Simulation summary

a (211)-oriented Ga₃Cu₅La₂ surface (No. 72) was studied in r2SCAN meta-GGA, where its surface energy per unit area equals 1.18 J m⁻².

Within r2SCAN meta-GGA, a (010)-oriented PdYTm surface (No. 62) is found to have a surface energy per unit area of 1.17 J m⁻².

Within DFT (PBEsol), BaCu2Ga (R-3m) is found to have a bulk elastic modulus of 56 GPa.

In the lab, ZnTe (phase not stated) shows a band gap of 2.26 eV (300 K, direct; zincblende and wurtzite not distinguished). Within HSE06 hybrid DFT, ZnTe (P63mc) is found to have a theoretical bandgap energy of 2.34 eV.

Within r2SCAN meta-GGA, a (0001)-oriented Cu₃CsS₂ surface (No. 164) is found to have an ionisation energy of 2.71 eV.

Within r2SCAN+U, Mg3MnO4 (Cmmm) is found to have an enthalpy of formation of -2.76 eV atom⁻¹.

V₈N (No. 12) was studied in r2SCAN meta-GGA, where its modulus of elasticity in shear equals 64 GPa and its tensile modulus equals 175 GPa.

Cu₂CeSrGe₂ (No. 164) was studied in r2SCAN meta-GGA, where its bulk elastic modulus equals 70 GPa.

Within HSE06 hybrid DFT, Zr3TiO8 (I-42m) is found to have a theoretical bandgap energy of 5.13 eV.

Ba2CaO3 (P-3m1) was studied in HSE06 hybrid DFT, where its theoretical bandgap energy equals 3.66 eV.

Within r2SCAN meta-GGA, L12 Pd₃Cr (No. 221) is found to have an enthalpy of formation of -0.16 eV atom⁻¹.

Within the study of doping limits (r2SCAN, against HSE06's band edges), PdP₂ (No. 15) is found to have an n-type doping limit below the conduction band minimum of -1.03 eV, a p-type Fermi level limit above E_v of -1.17 eV and a lower of the two doping limits, each measured into the gap from its band edge of -1.17 eV.

Within r2SCAN+rVV10, FeZrP (No. 62) is found to have an average volume per atom of 14.4 Å³/atom.

Ni₃ThSi₂ (No. 74) was studied in r2SCAN meta-GGA, where its enthalpy of formation equals -0.64 eV atom⁻¹.

pyrochlore Sc₂Mn₂O₇ was studied in r2SCAN meta-GGA, where its volumetric mass density equals 4.72 g/cm3, its energy relative to the most stable decomposition products equals -25 meV per atom and its cohesive energy (E_coh) equals 6.00 eV atom⁻¹.

Within r2SCAN meta-GGA, a (101)-oriented HfGa₂₄Si₅O₄₈ surface (No. 10) is found to have an ionisation energy of 7.74 eV.

Experimentally, PbO (P4/nmm) has a volume of 19.84 Å³/atom (diffraction). alpha-PbO was studied in vdW-DF-cx, where its average volume per atom equals 19.8 Å³/atom.

Measurements on MgO (Fm-3m) find a volume of 9.28 Å³/atom (77 K, diffraction). MgO (F-43m) was studied in r2SCAN meta-GGA, where its average volume per atom equals 11.9 Å³/atom.

The (0001) surface of CaSn2I6 (R-3m) was studied in r2SCAN+rVV10, where its electron affinity χ from a semilocal functional equals 3.68 eV and its VBM depth below vacuum (semi-local functional) equals 5.87 eV.

DyRhBi (P-62m) was studied in r2SCAN meta-GGA, where its enthalpy of formation equals -0.84 eV atom⁻¹.

Within r2SCAN meta-GGA, a (210)-oriented Zn₁₆Si₁₆Sb₃₁N surface (No. 5) is found to have a surface energy per unit area of 0.61 J m⁻².

Ti₄Sr₃RaO₁₂ (No. 107) was studied in r2SCAN+rVV10, where its average volume per atom equals 12.2 Å³/atom.

Within r2SCAN+rVV10, Cu₂CaP₂ (No. 139) (temperature: 1000, phases: crystal) is found to have a V_cryst (AIMD, 1000 K) of 16.36 Å³/atom.

Within r2SCAN+rVV10, ZnCd₂Hg₂Te₅ (No. 5) is found to have a hydrogenic donor ionization energy E_D of 3.3 meV, an orbit radius of a donor electron in the hydrogenic model of 150.3 Å and a static dielectric constant for point-charge screening of 14.7.